Computed values

According to DFT-PBEsol, MgScInC₂ (P-4m2) has a second-order elastic constant C44 of 18.33 GPa, a Poisson's ratio from the Hill-averaged bulk and shear moduli of 0.307, a longitudinal acoustic velocity (polycrystalline average) of 5.655 km/s, a transverse sound velocity v_t of the polycrystalline aggregate of 2.985 km/s and a Debye temperature from elastic constants of 395.3 K.

According to DFT-r2SCAN, zinc-blende indium(III) nitride has a mean atomic volume of 15.7 Å³ per atom. When InN (P63mc) is measured, the volume is 15.39 Å³/atom (diffraction).

According to DFT-PBE, a Pt substitutional on Cu in RuCuAl₄ (P4/mmm) (with 25% platinum) has a density of states within about 0.4 eV of the Fermi energy of 0.367 states/eV per atom.

According to PET-OMAD-S (machine-learned potential), TaNbAsP (Imm2) has a lowest zone-centre optic mode frequency (negative when imaginary) of 131.1 cm-1.

At the DFT (LDA) level, MgScGaO₄ (R3m) shows an a-axis length of 3.269 Å and a c lattice constant of 24.80 Å.

At the DFT-PBE level, CdO (cadmium(II) oxide) (Fm-3m) shows an a-axis length of 4.783 Å. Experiment gives it a = 4.695 Å (298 K).

According to DFT-PBE, a P substitutional on S (next to 3 Ga) in InGaS₂ (P-6m2) (with 25% phosphorus) has a calculated max. energy gap near E_F of 0.436 eV and a calculated HOMO-LUMO energy gap ΔE_HL of 0.000 eV.

According to AM05, a Zr substitutional on Y in MgYAg (P31m) (1 out of 9) has a density of states within about 0.4 eV of the Fermi energy of 0.871 states/eV per atom.

At the DFT-PBEsol level, neutral In on the Ga site (site 2 of 2) in In₃GaN₄ (P3m1) (48 atoms per supercell) shows an average outward displacement of the defect's nearest neighbors of 0.160 Å and a maximum host-atom displacement of 0.166 Å.

At the MACE-MPA-0 (machine-learned potential) level, NbWC (P3m1) shows a lowest zone-centre optic mode frequency (negative when imaginary) of 101.0 cm-1.

At the DFT-PBE level, a neutral vacancy on the Ga sublattice (site 2 of 2) in InGaN₂ (P3m1) (32 atoms per supercell) shows a cell spin magnetic moment of 2.916 μ_B and a maximum atom-resolved spin moment of 0.805 μ_B.

At the PW91 level, the (0001) surface of β-silicon nitride (thickness t = 5.8 Å) shows an electron affinity (EA) of 3.98 eV. As measured, Si3N4 (amorphous) has an electron affinity of 2.1 eV.

According to PBE+D3(BJ), HfSSe (P2/m) has an a-axis length of 5.943 Å, a unit-cell parameter b of 3.662 Å, a c lattice constant of 6.327 Å, a theoretical density of 6.985 g/cm3, a mean nearest-neighbour distance of 2.585 Å and a β (conventional cell) of 91.16 degrees.

According to DFT-r2SCAN, neutral As on the In site (next to 2 As and 2 Sb) in In₂AlGaAs₃Sb (Pm) (32 atoms per supercell, pure elements as reference) (remark: doubtful: it includes the strain energy of another functional's geometry) has a defect formation energy of 1.51 eV.

At the DFT-r2SCAN level, the (11-20) surface of TiMoAlC (P-3m1) (thickness t = 6.0 Å) (remark: doubtful: it includes the strain energy of another functional's geometry) shows a surface energy per unit area of 2.68 J/m2.

At the DFT-r2SCAN level, the (1 1 0) surface of Ga₂AlAs₃ (Cmc2₁) (thickness t = 11.8 Å) shows an ionization energy of 5.37 eV.